Calculated properties

1. alpha-tricadmium diarsenide [I4_1/acd]: r²SCANh lattice constant a 12.787 Å, c lattice constant 25.298 Å; vs lab value: a = 12.6, c = 25.4 Å (tetragonal)
2. BaCuTeF [P4/nmm]: RPBE lattice constant a 4.501 Å, c lattice constant 9.720 Å; vs lab value: a = 4.43, c = 9.371 Å (cell quoted from ICSD entry 245624)
3. NaI (sodium iodide) [Fm-3m]: DFT (PBE) (remark: without LO-TO splitting) top zone-centre optical mode 103 cm-1; vs lab value: NaI (Fm-3m): highest zone-centre phonon = 115 cm⁻¹ (film, far-infrared transmission)
4. braunite (Mn7SiO12): r²SCANh Mn spin moment 4.22 Bohr magnetons
5. Ti2InC [P63/mmc]: r²SCAN+rVV10 (remark: without LO-TO splitting) top zone-centre optical mode 639 cm-1
6. A15 Nb3Au: PBE+D3 lattice constant a 5.174 Å; vs lab value: a = 5.205 Å (A15)
7. Ba6Ge25 clathrate: HSE06 hybrid DFT lattice constant a 14.644 Å; vs lab value: a = 14.563 Å (298 K, XRD)
8. CsBiGeS4 [P2_1/c]: SCAN E_form -0.73 eV atom⁻¹
9. gamma-CuBr [F-43m]: r²SCAN-L cell volume per atom 22.8 Å³ per atom; vs lab value: volume = 23.03 Å³/atom (diffraction)
10. wulfenite (lead(II) molybdate): DFT (PBEsol) high-frequency relative permittivity 5.47
11. rhombohedral BFO: LAK bulk modulus B0 91 GPa; vs lab value: bulk modulus = 100 GPa (powder, synchrotron XRD in a diamond anvil cell at room temperature)
12. cubic cobalt diselenide: BLYP Co spin moment 0.97 Bohr magnetons
13. Y-211 (Y-211): DFT-LDA lattice constant a 11.958 Å, unit cell dimension b 5.564 Å, c lattice constant 7.016 Å; vs lab value: a = 12.179, b = 5.659, c = 7.133 Å (diffraction, on the paper's own axes)
14. ErPdSb [F-43m]: AM05 elastic stiffness constant C33 164 GPa, elastic stiffness constant C44 54.9 GPa, elastic stiffness constant C66 54.9 GPa
15. ZrW2O8 (zirconium tungstate) [P2_13], single point on the r2SCAN geometry: HISS computed energy gap 5.98 eV; vs lab value: optical gap = 4.0 eV (at an unstated temperature)
16. CsLaP4O12 [P21]: revTPSS lattice constant a 7.291 Å, unit cell dimension b 9.381 Å, c lattice constant 8.957 Å, interaxial angle β 99.35 °